Simulation summary

* Fe2Co3Au3 (space group #115): revTPSS DOS near EF (about ±0.2 eV) 0.750 states/eV per atom, spin polarization P close to the Fermi level -61.27 %, maximum spin magnetic moment on a single atom 3.040 μ_B
* CdSnO3 (space group #12): HSE06@PBE computed minimum direct band gap 2.035 eV [observed: CdSnO3 (Pnma): band gap = 3.0 eV (powder)]
* Cr3Ge (space group #221): r²SCAN DOS near EF (about ±0.2 eV) 1.113 states/eV per atom, average Fermi velocity 2.767 10⁵ m/s
* WTaIrPt (space group #25): SevenNet-0 (machine-learned potential) mean atomic volume 15.9 Å³/atom
* WSeTe (space group #164): rev-vdW-DF2 lowest zone-centre optic mode frequency (negative when imaginary) 22.73 cm-1
* NbSSe, sheet, +0.5% biaxial strain in its plane: r²SCAN (remark: doubtful) vacuum work function 5.78 eV
* PtPdFe2 (space group C2/m): EAM (force field) (remark: without LO-TO splitting) maximum zone-center phonon frequency (no LO-TO splitting) 250 cm-1
* Ta2Nb4AsP5 (space group #8): GGA-PBE cell parameter a 11.95 angstrom, cell length b 3.353 angstrom, c 10.13 angstrom, density 8.216 g cm⁻³, nearest-neighbor distance averaged over all atoms 2.546 angstrom, angle between the a and c axes of the conventional cell 106.4 degrees
* Ba3CdF8 (space group Pm), +1.2% uniaxial strain along [100]: SevenNet-l3i5 (machine-learned potential) mean atomic volume 17.7 Å³/atom
* orthorhombic ZnSiN2, (001) plane strained biaxially by +1%, remaining dimensions unchanged: PBE+D3(BJ)+U electron band mass 0.33 m_0
* CaPbAl4S8 (space group #89): revPBE (remark: doubtful: it includes the strain energy of another functional's geometry) ΔEf -1.24 eV per atom
* Cu2O (space group Pn-3m): GGA-PBEsol mean atomic volume 12.6 Å³/atom [observed: volume = 12.96 Å³/atom (diffraction)]
* ZrTa (space group #221): r²SCAN DOS near EF (about ±0.2 eV) 1.858 states/eV per atom, average Fermi velocity 4.286 10⁵ m/s, energy per atom referenced to the P-3m1 structure -32.63 meV/atom
* Hf3WTi2N6 (space group #12): GGA-PBEsol DOS near EF (about ±0.4 eV) 0.420 states/eV per atom
* MgCoO2 (space group #123): PET-OMat-S (machine-learned potential) lowest zone-centre optic mode frequency (negative when imaginary) -244.6 cm-1
* CdNiCl4 (space group #12): PBE0 computed bandgap 5.11 eV